{"compound": "H2MnFeO4", "space_group": "Pmc21", "system": "at 4 GPa", "method": "DFT (PBEsol)", "net magnetic moment μ [Bohr magnetons per atom]": 0.16}
{"compound": "Mn2Cu3Ni3", "space_group": "P4mm", "system": "on the lattice of Mn2Pt3Ni3", "method": "DFT (PBEsol)", "remark": "doubtful", "density of states within about 0.2 eV of the Fermi energy [states/eV per atom]": 0.359, "degree of spin polarisation around E_F [%]": 20.10}
{"compound": "monoclinic Al3AgLi2O6", "space_group": "C2/m", "method": "SevenNet-l3i5 (machine-learned potential)", "frequency of the lowest Γ-point optical mode (negative values denote imaginary frequencies) [1/cm]": 38.02}
{"compound": "rhombohedral AlInO3", "space_group": "R32", "system": "+0.75% strain applied along the [1-100] axis", "method": "HSE06@PBE", "calculated E_gap [eV]": 4.12}
{"compound": "Cs2FCl", "space_group": "R-3m", "method": "vdW-DF-cx", "remark": "doubtful", "hole conductivity effective mass (directional harmonic mean) [mₑ]": 2.474}
{"compound": "In3GaP4", "space_group": "P-43m", "system": "-2.4% uniaxial strain along [110]", "method": "DFT (PBEsol)", "E_strain [meV/atom]": 4.409, "σ_uniaxial (tensile > 0) [GPa]": -2.436}
{"compound": "HfSiC2", "space_group": "P3m1", "system": "+3% biaxial strain in the (0001) plane", "method": "HSE06@PBE", "calculated minimum direct energy gap [eV]": 1.732}
{"compound": "RbAlO2", "space_group": "Fd-3m", "system": "+0.8% biaxial strain in the (001) plane", "method": "DFT (PBEsol)", "E_strain [meV/atom]": 0.489, "average in-plane stress (tensile positive) [GPa]": 0.660}
{"compound": "orthorhombic GaPd2Sb", "space_group": "Pmn21", "method": "DFT (PBEsol)", "E_form [eV per atom]": -0.54}
{"compound": "rhombohedral FeBiO3", "space_group": "R3m", "system": "at p = 2.5 GPa", "experimental value": "FeBiO3 (R3c) at ambient pressure: volume 12.40 Å³/atom (10 K, diffraction)", "method": "DFT (PBEsol)", "volume [A^3/atom]": 11.3}
{"compound": "tetragonal Pt3Rh3Hf2B2", "space_group": "P4mm", "method": "MACE-MPA-0 (machine-learned potential)", "E_form [eV per atom]": -0.67}
{"compound": "MnSnO4", "space_group": "Cmmm", "method": "MACE-MPA-0 (machine-learned potential)", "volume [A^3/atom]": 11.2}
{"compound": "orthorhombic SnMn2CaO6", "space_group": "Amm2", "method": "DFT (r2SCAN)", "maximum spin magnetic moment on a single atom [μB]": 3.520}
{"compound": "tetragonal SnHfSr3O7", "space_group": "I4mm", "system": "+2.25% (001) biaxial strain, out-of-plane dimension fixed", "method": "DFT (PBEsol)", "hole conductivity effective mass (directional harmonic mean) [mₑ]": 1.348, "E_strain [meV/atom]": 13.65, "average in-plane stress (tensile positive) [GPa]": 6.685}
{"compound": "orthorhombic MoW2TaSe8", "space_group": "Pmm2", "system": "biaxially strained by -2% in the (010) plane", "method": "PBE+D3(BJ)", "E_strain [meV/atom]": 11.79, "average in-plane stress (tensile positive) [GPa]": -4.789}
{"compound": "TiSnS4", "space_group": "Imma", "method": "DFT (PBE)", "volume [A^3/atom]": 22.5}
{"compound": "monoclinic ZnCdSSe", "space_group": "Cm", "method": "rSCAN", "remark": "doubtful: it includes the strain energy of another functional's geometry", "E_form [eV per atom]": -0.82}
{"compound": "tetragonal Ag3Ca", "space_group": "I4/mmm", "method": "DFT (PBE)", "density of states within about 0.2 eV of the Fermi energy [states/eV per atom]": 0.423, "average Fermi velocity [10⁵ m/s]": 7.766}
{"compound": "Ta3Nb5", "space_group": "Pmmm", "method": "MACE-MPA-0 (machine-learned potential)", "remark": "without LO-TO splitting", "highest optical phonon frequency at Γ [1/cm]": 204}
{"compound": "monoclinic GaInO3", "space_group": "Cm", "system": "-1.2% strain applied along the [010] axis", "method": "DFT (PBE)", "strain averaged over the two transverse directions [%]": 0.332}
{"compound": "rutile-type PdF2", "experimental value": "density 5.8 g/cm³ (tetragonal), a = 4.94, c = 3.36 Å (rutile type)", "method": "DFT (PBEsol)", "ρ [g cm⁻³]": 5.983, "average nearest-neighbor distance ⟨d_NN⟩ [Å]": 2.082, "lattice constant a [Å]": 4.814, "cell length c [Å]": 3.458, "mean Pd-site bond distance (CN = 6) [Å]": 2.145}
{"compound": "MoS2", "system": "2D sheet", "method": "DFT (LDA)", "calculated E_gap [eV]": 1.86}
{"compound": "trigonal Mo2WN3", "space_group": "P-3m1", "system": "+2% strain applied along the [0001] axis", "method": "DFT (PBEsol)", "density of states within about 0.4 eV of the Fermi energy [states/eV per atom]": 0.482, "E_strain [meV/atom]": 7.781, "σ_uniaxial (tensile > 0) [GPa]": 12.57}
{"compound": "hexagonal CuK5Se3", "space_group": "P-62m", "system": "biaxially strained by +0.75% in the (0001) plane", "method": "PET-OMat-S (machine-learned potential)", "E_strain [meV/atom]": 0.587, "average in-plane stress (tensile positive) [GPa]": 0.337}
{"compound": "MoO3-II", "experimental value": "MoO3 (MoO3 type, Pnma): formation enthalpy -745.6 kJ/mol (298 K)", "method": "DFT (LDA)", "E_form [eV per atom]": -2.08}
{"compound": "corundum-type In2O3", "space_group": "R-3c", "system": "biaxially strained by +2.4% in the (0001) plane", "experimental value": "unstrained In2O3 (R-3c): volume 12.61 Å³/atom (diffraction)", "method": "DFT (PBE)", "volume [A^3/atom]": 13.6}
{"compound": "MgSnN2", "space_group": "R3m", "system": "+3% uniaxial strain along [0001], other dimensions held", "method": "SevenNet-0+D3(BJ) (machine-learned potential)", "frequency of the lowest Γ-point optical mode (negative values denote imaginary frequencies) [1/cm]": 129.4}
{"compound": "monoclinic NiCrAs2Se6", "space_group": "C2", "system": "at p = 2 GPa", "method": "rev-vdW-DF2", "lattice constant a [Å]": 6.429, "cell length b [Å]": 11.12, "cell length c [Å]": 6.192, "ρ [g cm⁻³]": 5.835, "average nearest-neighbor distance ⟨d_NN⟩ [Å]": 2.443, "shortest Ni–neighbor distance in the first coordination shell [Å]": 2.403}
{"compound": "trigonal WNbCN", "space_group": "P3m1", "method": "DFT (LDA)", "remark": "doubtful: it includes the strain energy of another functional's geometry", "E_form [eV per atom]": -0.64}
{"compound": "orthorhombic In4As3Sb", "space_group": "Pmm2", "method": "DFT (PBE)", "volume [A^3/atom]": 31.0}
{"compound": "trigonal MoWS3Se", "space_group": "P3m1", "system": "biaxially strained by -0.8% in the (0001) plane", "method": "GFN1-xTB (tight binding)", "remark": "doubtful: it relaxed to a cell whose proportions differ from the given one's by over 8%", "E_strain [meV/atom]": 1.463, "average in-plane stress (tensile positive) [GPa]": -1.663}
{"compound": "orthorhombic AlB3N4", "space_group": "Imm2", "system": "at p = 2 GPa", "method": "PBE+D3", "m_e* [mₑ]": 0.54}